We ran PBE on Ti4CoAl7 [Imm2] and found that its unit-cell parameter a is 3.885 angstrom, its b lattice parameter is 3.914 angstrom, its c-axis length is 24.25 angstrom, its mass density is 3.957 g/cm³, its mean nearest-neighbour (NN) spacing is 2.716 angstrom and its smallest first-neighbour distance of titanium is 2.678 angstrom.

When Au2In2SnSb [P-4m2] is calculated with PBEsol, the unit-cell parameter a is 4.683 angstrom, the c-axis length is 6.665 angstrom, the mass density is 9.817 g/cm³ and the mean nearest-neighbour (NN) spacing is 2.865 angstrom.

When HfWTi2O8 [P-4m2] (biaxial ε∥ = +3%, (110) plane) is calculated with PBE, the unit-cell parameter a is 3.922 angstrom, the c-axis length is 10.09 angstrom, the mass density is 6.282 g/cm³, the mean nearest-neighbour (NN) spacing is 1.992 angstrom, the smallest first-neighbour distance of hafnium is 2.039 angstrom and the maximum first-shell bond length around hafnium is 2.157 angstrom.

When Cd3SeTe2 [P3m1] is calculated with r2SCAN, the unit-cell parameter a is 4.537 angstrom, the c-axis length is 22.28 angstrom, the mass density is 5.614 g/cm³ and the mean nearest-neighbour (NN) spacing is 2.748 angstrom.

We ran PBEsol on CoNi2Cu [P2/m] (biaxial ε∥ = -3.6%, (010) plane) and found that its unit-cell parameter a is 4.142 angstrom, its b lattice parameter is 2.519 angstrom, its c-axis length is 4.161 angstrom, its mass density is 9.798 g/cm³, its mean nearest-neighbour (NN) spacing is 2.364 angstrom and its smallest first-neighbour distance of nickel is 2.364 angstrom.

We ran PBEsol on TiTaSi2 [P-6m2] (biaxial ε∥ = -3.6%, (010) plane) and found that its unit-cell parameter a is 2.884 angstrom, its c-axis length is 7.968 angstrom, its mass density is 7.827 g/cm³, its mean nearest-neighbour (NN) spacing is 2.606 angstrom, its smallest first-neighbour distance of tantalum is 2.650 angstrom and its maximum first-shell bond length around tantalum is 3.134 angstrom.

When ordered In0.5Ga0.5P0.75As0.25 [R3m] is calculated with r2SCAN, the unit-cell parameter a is 4.046 angstrom, the c-axis length is 39.94 angstrom, the mass density is 4.724 g/cm³ and the mean nearest-neighbour (NN) spacing is 2.453 angstrom.

When CuTiN2 [P63/mmc] is calculated with PBEsol, the unit-cell parameter a is 2.970 angstrom, the c-axis length is 9.860 angstrom, the mass density is 6.146 g/cm³ and the mean nearest-neighbour (NN) spacing is 2.090 angstrom.

When WTiO4 [Pmmm] (biaxial ε∥ = -1.5%, (100) plane) is calculated with r2SCAN, the unit-cell parameter a is 2.903 angstrom, the b lattice parameter is 6.658 angstrom, the c-axis length is 6.673 angstrom, the mass density is 7.614 g/cm³, the mean nearest-neighbour (NN) spacing is 1.955 angstrom and the smallest first-neighbour distance of tungsten is 1.930 angstrom.

Experiment gives MnPS3 (C2/m) a = 6.077, b = 10.524, c = 6.796 Å (on the paper's own axes). We ran rev-vdW-DF2 on manganese phosphorus trisulfide [C2/m] and found that its unit-cell parameter a is 5.994 angstrom, its b lattice parameter is 10.40 angstrom, its c-axis length is 6.697 angstrom, its mass density is 3.033 g/cm³, its mean nearest-neighbour (NN) spacing is 2.149 angstrom and its angle β between the conventional lattice vectors a and c is 107.2 °.

We ran rev-vdW-DF2 on HfMoSe3Te [P3m1] (biaxial ε∥ = +3%, (0001) plane) and found that its unit-cell parameter a is 3.585 angstrom, its c-axis length is 13.20 angstrom, its mass density is 7.223 g/cm³, its mean nearest-neighbour (NN) spacing is 2.667 angstrom, its smallest first-neighbour distance of hafnium is 2.636 angstrom and its maximum first-shell bond length around hafnium is 2.898 angstrom.

When Rb2MnVF8 [P2/c] is calculated with PBE+U, the unit-cell parameter a is 7.826 angstrom, the b lattice parameter is 6.289 angstrom, the c-axis length is 11.12 angstrom and the angle β between the conventional lattice vectors a and c is 134.3 °.

When TaNb6N7 [P-6m2] (biaxial ε∥ = -1.2%, (0001) plane) is calculated with PBE, the unit-cell parameter a is 2.923 angstrom, the c-axis length is 20.29 angstrom, the mass density is 9.251 g/cm³, the mean nearest-neighbour (NN) spacing is 2.223 angstrom, the smallest first-neighbour distance of niobium is 2.223 angstrom and the maximum first-shell bond length around niobium is 2.232 angstrom.

We ran PBE on GeSi11 [Cm] (biaxial ε∥ = +3.6%, (001) plane) and found that its unit-cell parameter a is 13.35 angstrom, its b lattice parameter is 4.029 angstrom, its c-axis length is 10.82 angstrom, its mass density is 2.418 g/cm³, its mean nearest-neighbour (NN) spacing is 2.397 angstrom and its smallest first-neighbour distance of germanium is 2.443 angstrom.

When TiSi2O6 [C222] (biaxial ε∥ = +1.2%, (100) plane) is calculated with LDA, the unit-cell parameter a is 5.059 angstrom, the b lattice parameter is 9.481 angstrom, the c-axis length is 5.868 angstrom, the mass density is 2.360 g/cm³, the mean nearest-neighbour (NN) spacing is 1.638 angstrom and the smallest first-neighbour distance of oxygen is 1.611 angstrom.

Measurements on unstrained Ta2O5 (orthorhombic) find a density of 8.27 g/cm³. When tantalum(V) oxide [Pmmn] (+0.75% uniaxial strain parallel to [010]) is calculated with PBEsol, the unit-cell parameter a is 3.829 angstrom, the b lattice parameter is 13.11 angstrom, the c-axis length is 3.866 angstrom, the mass density is 7.560 g/cm³, the mean nearest-neighbour (NN) spacing is 1.935 angstrom and the smallest first-neighbour distance of tantalum is 1.909 angstrom.